Simulation summary

orthorhombic As4Ga2In3Sb (Imm2, no. 44) / DFT-PBE / lowest optical-branch frequency at the BZ center (negative for an imaginary mode): 39.49 1/cm
rhombohedral CdF4Sr(11-20) slab (R-3m, no. 166), slab thickness = 7.9 Å / DFT-PBEsol / mean nearest-neighbor separation: 2.305 Å / vertical distance between the film's topmost and bottommost nuclei: 6.057 Å / minimum distance between any two atoms: 2.251 Å
monoclinic ordered In0.6Al0.4P (Cm, no. 8), neutral phosphorus-site vacancy (site 3 of 5), 30-atom simulation cell / revPBE+D3(BJ) / computed energy gap between occupied and unoccupied states: 0.000 eV
monoclinic GeIrNi3Si3 (Pm, no. 6) / DFT-PBEsol / DOS near EF (about ±0.4 eV): 0.287 states/eV per atom
Hg2K, (110) surface slab, ~9 Å thick, outermost Hg replaced by Au / DFT-PBEsol / DOS near EF (about ±0.2 eV): 0.346 states/eV per atom
CoCu (P63/mmc) / DFT-PBEsol / second-order elastic constant C12: 179.0 GPa / second-order elastic constant C13: 99.44 GPa / second-order elastic constant C33: 316.3 GPa / second-order elastic constant C44: 58.22 GPa
monoclinic As2CdS6Zn (C2, no. 5) / PET-OMat-S+D3(BJ) (machine-learned potential) / polycrystalline shear modulus in the Voigt-Reuss-Hill approximation: 17.56 GPa / E_Hill: 44.42 GPa / maximum zone-centre vibrational frequency of the computational cell: 409.5 1/cm / VRH Poisson's ratio: 0.265
LaCoSi (P4/nmm) / SevenNet-0 (machine-learned potential) / formation energy: -0.71 eV per atom
rhombohedral AlN4Y3 (R-3m, no. 166) / PBEsol0 / computed max. energy gap near EF: 1.903 eV / computed energy gap between occupied and unoccupied states: 1.903 eV
trigonal Ag2CdO4Ti (P-3m1, no. 164), substitutional gallium on the titanium site, 1 of 4 replaced / DFT-PBEsol / DOS near EF (about ±0.4 eV): 0.635 states/eV per atom
rhombohedral Li2NbS6Ta (R3, no. 146), neutral niobium on the lithium site (site 2 of 2), 30-site supercell, all Δμ = 0 relative to the elemental phases / DFT-r2SCAN (remark: doubtful: it includes the strain energy of another functional's geometry) / E_f: 0.44 eV
Si6C5Ge (Cm), S substituting for C (site 3 of 5), 1 in 15 / DFT (LDA) (remark: doubtful: it includes the strain energy of another functional's geometry) / substitutional energy: 0.96 eV
monoclinic ordered Hf0.5Ti0.5O2 (C2/m, no. 12) / r²SCAN+D3(BJ)-ATM (remark: doubtful: it includes the strain energy of another functional's geometry) / formation energy: -3.51 eV per atom; vs expt.: HfTiO4 (orthorhombic alpha-PbO2 type, disordered, Pbcn): formation enthalpy = -2034 kJ/mol (powder, 298 K, oxide-melt solution calorimetry with tabulated oxide enthalpies)
β-yttrium disilicate(110) slab, slab thickness = 16.1 Å / HSE06@PBE / computed minimum direct band gap: 5.974 eV
3R-MoS2 (R3m), sheet, 3 layers / PET-OMat-S+D3(BJ) (machine-learned potential) / cleavage energy Ecl: 0.48 J m-2
TaWSSe3 (P3m1), Cl substituting for S, 1 in 4 / MACE-MPA-0 (machine-learned potential) (remark: doubtful: it includes the strain energy of another functional's geometry) / substitutional energy: -0.36 eV
rhombohedral C2Zr3(0001) slab (R-3c, no. 167), slab thickness = 10.7 Å / vdW-DF-C09 / work function Φ: 3.51 eV
monoclinic ordered GeS0.5Se0.5 (P21/m, no. 11), 2D sheet, 2 layers thick / PBE0@PBE / electron affinity: 3.03 eV
triclinic ClRe3S4 (P-1, no. 2) / PBE+D3(BJ) / unit-cell edge length a: 6.336 Å / cell length b: 6.388 Å / unit-cell parameter c: 8.574 Å / density: 7.491 g/cm3 / mean nearest-neighbor separation: 2.378 Å / mean interlayer spacing ⟨d⟩: 7.928 Å
monoclinic Al3AuCo2CuIn3 (Pm, no. 6) / DFT-PBE / density: 7.662 g/cm3 / mean nearest-neighbor separation: 2.533 Å / unit-cell edge length a: 5.266 Å / cell length b: 4.269 Å / unit-cell parameter c: 7.748 Å / conventional-cell β: 90.15 deg
CuZr2, (001) surface slab, ~11 Å thick, outermost Zr replaced by Ti / optB86b-vdW / DOS near EF (about ±0.2 eV): 1.035 states/eV per atom / spin polarisation in the vicinity of the Fermi level: 10.94 % / highest spin moment of any atom: 1.048 μB
zinc-blende InSb (F-43m), (110) surface, 13.7 Å film / DFT-HSE06 / electron affinity: 3.62 eV; vs expt.: electron affinity = 4.59 eV (single crystal, (110) face, photoelectric threshold minus gap)
trigonal Al2Si2Sr(11-20) slab (P-3m1, no. 164), slab thickness = 4.2 Å / DFT-PBE / IP: 3.76 eV
cubic Li2MgTl(110) slab (Fm-3m, no. 225), slab thickness = 4.7 Å / PET-MAD-S 1.6 (machine-learned potential) / surface energy per unit area: 0.58 J m-2